First-principles data

Within SCAN, hcp Cd (at p = 8 GPa) (remark: doubtful: the cell isn't fully relaxed) is found to have a mean atomic volume of 19.3 A^3/atom. As measured, Cd (P63/mmc) at ambient pressure has a volume of 21.59 Å³/atom (diffraction).
Nb1 Si4 W1 (I4₁/amd) was studied in r2SCAN, where its mean atomic volume equals 14.0 A^3/atom.